Simulation summary

GeSi₃ (Pmn2₁, No. 31), under biaxial strain of +1.5% in the (010) plane
functional: GFN1-xTB (tight binding)
E_strain: 4.997 meV atom⁻¹
average in-plane stress (tensile positive): 2.317 GPa

Cu₂CdTiS₄ (I4̄2m, No. 121)
functional: HSEsol
computed Eg: 1.74 eV

Pt3S2Se4 (C2/m), C2/m order with 39% unlike pairs
functional: optB88-vdW
remark: doubtful
density of electronic states g(E) within roughly 0.2 eV on either side of the Fermi level: 0.165 states/eV per atom

ZrVW (Imma, No. 74), under biaxial strain of +2.4% in the (010) plane
functional: rSCAN
density of electronic states g(E) within roughly 0.2 eV on either side of the Fermi level: 1.240 states/eV per atom

InBPSb (P3m1, No. 156)
functional: PBEsol
volume: 21.4 Å³ per atom

aluminium tantalate (P4̄m2, No. 115)
functional: MACE-MPA-0+D3(BJ) (machine-learned potential)
formation enthalpy: -2.96 eV per atom

aluminum antimonide (Pa3̄, No. 205)
functional: PBE
total energy per atom referenced to the wurtzite (B4) structure: 112.2 meV atom⁻¹

delafossite PrCuO₂, -1% uniaxial strain parallel to [11̄00]
functional: PBE
volume: 17.3 Å³ per atom
observed: unstrained PrCuO2 (R-3m): volume 17.34 Å³/atom (diffraction)

Sc₂Y₃GaN₆ (P4mm, No. 99)
functional: PBE
remark: doubtful: the gap is so narrow that the bands may be inverted
hole effective mass mh* harmonically averaged over directions: 0.360 m₀

SnSi₄C₅ (R3m, No. 160), under biaxial strain of +3% in the (0001) plane
functional: GFN1-xTB (tight binding)
electron effective mass m*: 0.66 m₀

RuRhCo₂ (C2/m, No. 12), under biaxial strain of +2% in the (100) plane
functional: PET-OMat-S (machine-learned potential)
E_strain: 13.01 meV atom⁻¹
average in-plane stress (tensile positive): 7.977 GPa

cubic tungsten(VI) oxide
functional: LDA
remark: doubtful
lowest zone-centre optic mode frequency (negative when imaginary): -311.5 cm^-1